Computed values

crystal; symmetry; case; functional; remark; result; experimental value
matlockite-type ClFSr; -; +2.4% biaxial strain parallel to (001); GGA-PBEsol; -; average volume per atom 19.7 Å^3/atom; unstrained ClFSr (P4/nmm): volume 19.74 Å³/atom (diffraction)
intermetallic LiCu5; No. 191; -; GGA-PBEsol; -; calculated band gap E_g 0.00 eV; -
rubidium manganese telluride Rb2MnTe2; No. 72; under 8 GPa pressure; r2SCAN+rVV10; -; maximum spin magnetic moment on a single atom 4.232 Bohr magnetons; -
intermetallic RuCoGa2; No. 123; -; PET-OMat-S (machine-learned potential); -; "elastic stiffness c44 86.30 GPa; ν_H 0.310; longitudinal sound velocity v_l (polycrystalline) 5.420 km/s; transverse wave speed c_T in a polycrystalline solid 2.842 km/s; Debye temperature from elastic wave velocities 402.5 K"; -
zinc gallium oxide Zn4Ga2O7; No. 194; uniaxial strain ε = +0.75% along [11-20]; GGA-PBEsol; -; average transverse strain -0.285 %; -
CsTiOSe; Pmm2; -; LDA; -; average volume per atom 24.8 Å^3/atom; -
TaRu; P4/mmm; started as P4/mmm; TPSS; doubtful: it includes the strain energy of another functional's geometry; formation energy -0.30 eV per atom; -
barium yttrium tantalum oxide Ba2YTaO6; No. 123; uniaxial strain ε = +1% along [110]; GGA-PBEsol; -; "length of lattice vector a 5.984 angstrom; c-axis length 4.205 angstrom; density 7.065 g/cc; average nearest-neighbor distance 2.210 angstrom; shortest Y nearest-neighbour distance 2.102 angstrom; maximum distance from Y to its first-shell neighbors 2.280 angstrom"; -
Hg6SSe5; No. 146; -; optB88-vdW; -; average volume per atom 30.0 Å^3/atom; -
intermetallic IrCu; No. 123; -; GGA-PBE; -; "mean density of states in a window of roughly ±0.2 eV centred on E_F 1.588 states/eV per atom; Fermi-surface average of v_F 3.282 10⁵ m/s; Hill shear modulus 71.64 GPa; polycrystalline Young's modulus (Hill) 194.5 GPa; elastic stiffness c11 352.8 GPa; elastic stiffness c12 186.5 GPa"; -
hexagonal CK2O3; -; uniaxial strain ε = +3% along [0001]; GGA-PBE; -; average volume per atom 17.5 Å^3/atom; unstrained CK2O3 (P21/c): volume 15.71 Å³/atom (diffraction)
tantalum vanadium selenide TaVSe5; No. 107; under 2 GPa pressure; GGA-PBEsol; -; "length of lattice vector a 6.553 angstrom; c-axis length 11.27 angstrom; density 4.301 g/cc; average nearest-neighbor distance 2.300 angstrom; shortest Ta nearest-neighbour distance 2.330 angstrom; maximum distance from Ta to its first-shell neighbors 2.431 angstrom"; -
intermetallic NiZnSn2; No. 164; (0001) biaxial strain, ε_∥ = -3%, ε_⊥ = 0; GGA-PBE; -; frequency of the lowest Γ-point optical mode (negative values denote imaginary frequencies) 130.8 cm-1; -
vanadium oxide V2O5; No. 139; under 7.5 GPa pressure; GGA-PBEsol; -; "length of lattice vector a 4.903 angstrom; c-axis length 8.417 angstrom; density 2.985 g/cc; average nearest-neighbor distance 1.749 angstrom; average nearest-neighbor distance at the 5-coordinate V site 1.764 angstrom"; V2O5 (Pmmn) at ambient pressure: density 3.357 g/cm³
SnPbSi; Cm; -; PET-OMat-S (machine-learned potential); -; bulk elastic modulus 39 GPa; -
As2O3; -; free-standing 2D crystal; HSE06@PBE; -; calculated band gap E_g 5.46 eV; -
gold lead phosphide Au2PbP2; No. 63; -1.5% biaxial strain parallel to (010); PET-OMat-S (machine-learned potential); -; "energy difference ΔE with respect to the unstrained lattice 4.635 meV/atom; mean in-plane normal stress in the tension-positive convention -2.315 GPa"; -
BiSb3Se3Te3; No. 8; -; PBE+D3(BJ); -; formation energy -0.21 eV per atom; -
C2SiTi; No. 8; +1.2% biaxial strain parallel to (001); r²SCAN; doubtful; effective mass of electrons 5.72 mₑ; -
barium zirconium lead selenide BaZrPb2Se7; No. 74; under 4.5 GPa pressure; SevenNet-l3i5 (machine-learned potential); -; average volume per atom 28.7 Å^3/atom; -
manganese gallium silver nitride Mn6GaAgN2; No. 225; -; LDA; -; formation energy -0.31 eV per atom; -
Al2In4N3PSb2; No. 6; -; MACE-MPA-0 (machine-learned potential); -; average volume per atom 21.5 Å^3/atom; -
CaO4S; No. 216; uniaxial strain ε = -0.5% along [001]; GGA-PBEsol; doubtful: differences from other cells or methods may come from unequal k-meshes, smearings or other settings; frequency of the lowest Γ-point optical mode (negative values denote imaginary frequencies) -35.69 cm-1; -
BaHCl; P63/mmc; -; GGA-PBE; -; formation energy -1.60 eV per atom; -
Ga7P6As; Cm; -; PBE0; -; calculated minimum direct band gap 3.211 eV; -
intermetallic Ca3Hg2; No. 127; -; AM05; -; formation energy -0.61 eV per atom; formation enthalpy -239 kJ/mol (298 K, Knudsen effusion mass spectrometry)
Ag5PS4Cl2; Amm2; +3% uniaxial strain along [001], other dimensions held; GGA-PBEsol; -; calculated minimum direct band gap 1.538 eV; -
tetragonal BaO3Ti; No. 99; uniaxial strain ε = +1% along [001]; GW (G0W0@LDA); -; calculated minimum direct band gap 4.002 eV; unstrained BaO3Ti (P4mm): smallest direct gap 3.05 eV (298 K, optical absorption)
Mn2Sb2Te5; P-3m1; +3% shear strain between [1-100] and [0001]; rev-vdW-DF2; -; total magnetic moment per atom 1.08 μB/atom; -
GeSi6; No. 160; +2% biaxial strain parallel to (0001); Tersoff (force field); -; average volume per atom 21.0 Å^3/atom; -
Hf2Se3Te3Zr; No. 156; -1% biaxial strain parallel to (0001); r2SCAN+rVV10; -; mean density of states in a window of roughly ±0.2 eV centred on E_F 0.199 states/eV per atom; -
W2GeSi3; Cm; +2% uniaxial strain along [001]; r²SCAN; -; "length of lattice vector a 8.538 angstrom; lattice parameter b 3.226 angstrom; c-axis length 6.617 angstrom; density 10.37 g/cc; average nearest-neighbor distance 2.596 angstrom; shortest Si nearest-neighbour distance 2.574 angstrom"; -